Compound & Space group & Functional & Remark & Magnetic moment [μB/atom] & experiment \\
\hline
PdBi$_2$ & Pa$\bar{3}$ & r2SCAN meta-GGA & - & 0.00 & - \\
Lu$_4$Co$_7$Ga & R$\bar{3}$m & r2SCAN meta-GGA & - & 0.72 & - \\
Be2B2PN5 & C2 & r2SCAN meta-GGA & - & 0.00 & - \\
Rb$_2$CaSnO$_4$ & Pbcn & r2SCAN+rVV10 & - & 0.00 & - \\
BaSc$_3$GeN$_2$ & I4/mmm & r2SCAN meta-GGA & - & 0.14 & - \\
Rh2ZnTe & I4/mmm & r2SCAN meta-GGA & - & 0.00 & - \\
ThAgPO & P4/nmm & r2SCAN meta-GGA & - & 0.00 & - \\
OsAl6 & Cmcm & r2SCAN meta-GGA & - & 0.00 & - \\
Li2Ir & P63/mmc & r2SCAN meta-GGA & - & 0.00 & - \\
indium monosulfide & Pnnm & HSE06 hybrid DFT & - & 0.00 & - \\
SrTh$_3$RuS$_3$ & Pm$\bar{3}$m & r2SCAN+rVV10 & - & 0.00 & - \\
Bi2MgO6 & I4/m & r2SCAN meta-GGA & - & 0.00 & - \\
Fe3Co2As4 & P42/m & r2SCAN meta-GGA & - & 1.08 & - \\
Cu$_2$Re$_3$N$_6$ & P6$_3$/mcm & r2SCAN meta-GGA & - & 0.00 & - \\
Mg2SeF2 & I41/amd & HSE06 hybrid DFT & - & 0.00 & - \\
Ni$_{11}$Mn$_3$O$_{16}$ & C2/m & r2SCAN+U & - & 0.30 & - \\
Bi8Mo7Se14S12 & R3 & r2SCAN+rVV10 & - & 0.00 & - \\
LiAlV$_4$O$_8$ & I$\bar{4}$ & r2SCAN+U & - & 0.00 & - \\
Si$_2$TeSe$_3$ & P4$_2$nm & r2SCAN+rVV10 & - & 0.00 & - \\
K$_2$PdSiTe$_4$ & I4/mcm & r2SCAN+rVV10 & - & 0.00 & - \\
Sr$_2$CaPtSbTe$_2$ & P6$_3$/mmc & r2SCAN meta-GGA & - & 0.00 & - \\
RhPt$_6$Ge & Amm2 & r2SCAN meta-GGA & the magnetic order is undecided & 0.20 & - \\
Ti$_9$In$_4$C$_6$ & P3m1 & r2SCAN meta-GGA & - & 0.00 & - \\
Sr4InO5 & I4 & r2SCAN meta-GGA & - & 0.00 & - \\
SrRu$_2$O$_8$ & I$\bar{4}$ & r2SCAN meta-GGA & - & 0.18 & - \\
In$_{23}$TcAs$_7$Te$_{24}$Se & Cm & r2SCAN+rVV10 & - & 0.00 & - \\
GaAl3O6 & R3 & HSE06 hybrid DFT & - & 0.00 & - \\
Mg$_3$In$_2$AlP$_3$Se$_2$S & Pmn2$_1$ & r2SCAN+rVV10 & - & 0.00 & - \\
Cd$_2$Si$_2$SbAs$_3$ & P222$_1$ & r2SCAN+rVV10 & - & 0.00 & - \\
iron palladium & P2/m & r2SCAN meta-GGA & - & 1.71 & FePd (alloy, Fm-3m): saturation moment per atom 1.685 μB (magnetic induction) \\
lutetium oxyhydride & F$\bar{4}$3m & r2SCAN meta-GGA & - & 0.00 & - \\
ZrNF & P21/c & r2SCAN+rVV10 & - & 0.00 & - \\